DFT results

compound & space group & system & measured & theory & calculated smallest direct gap [eV] \\
\hline
cubic K$_2$GeF$_6$ & - & (110) surface plane, 11.6-Å-thick slab & - & DFT-r2SCAN & 7.259 \\
CaGeO3 perovskite & Pnma & (100) surface, 5.3 Å film & - & DFT-HSE06 & 4.080 \\
CuAsTe$_3$ & Cmc2$_1$, orthorhombic & (100) surface plane, 8.5-Å-thick slab & - & DFT (LDA) & 0.309 \\
ZnMg$_2$N$_2$ & C2/m, monoclinic & (100) surface plane, 9.3-Å-thick slab & - & DFT-PBEsol & 1.080 \\
BiCa$_4$Te$_2$I & I4/mmm, tetragonal & (100) surface plane, 9.5-Å-thick slab & - & DFT-PBEsol & 1.047 \\
cotunnite PbCl$_2$ & - & (001) surface plane, 14.9-Å-thick slab & PbCl2 (Pnma): band gap 4.86 eV (probably a direct gap, at an unstated temperature, from optical spectra, on microcrystals embedded in NaCl) & GW (G0W0 from r²SCAN) & 4.768 \\
Ga$_3$InTeSe$_3$ & Cm, monoclinic & - & - & HSE06+D3 & 1.370 \\
MgLaCuP2 & P3m1 & (11-20) surface, 6.2 Å film & - & DFT-HSE06 & 1.284 \\
ScKSe$_2$ & R-3m, rhombohedral & (11-20) surface plane, 9.9-Å-thick slab & - & HISS & 2.750 \\
NaAsS$_2$ & C2/c, monoclinic & (100) surface plane, 13.2-Å-thick slab & bulk NaAsS2 (P21/c): band gap 2.23 eV & DFT-HSE06 & 2.394 \\
PbS & P6$_3$/mmc, hexagonal & (11-20) surface plane, 8.1-Å-thick slab & bulk PbS (rocksalt, Fm-3m): smallest direct gap 0.41 eV (300 K, direct) & DFT-r2SCAN & 1.463 \\
Al$_2$Ga$_3$P$_2$Sb$_3$ & R3m, rhombohedral & (11-20) surface plane, 6.2-Å-thick slab & - & DFT-HSE06 & 0.810 \\
GaP & P4$_2$/mnm, tetragonal & (001) surface plane, 5.8-Å-thick slab & bulk GaP (F-43m): smallest direct gap 2.74 eV & HSE12 & 1.865 \\
Hf$_4$SSe$_6$Te & Cm, monoclinic & 2D sheet, 1L nanosheet & - & r²SCAN+D3(BJ)-ATM & 0.617 \\
SnPdSe$_4$ & C2/m, monoclinic & 2D sheet, 4 ML & - & r²SCAN+D3(BJ) & 0.897 \\
InSeO3F & P21/m & - & - & DFT-HSE06 & 5.273 \\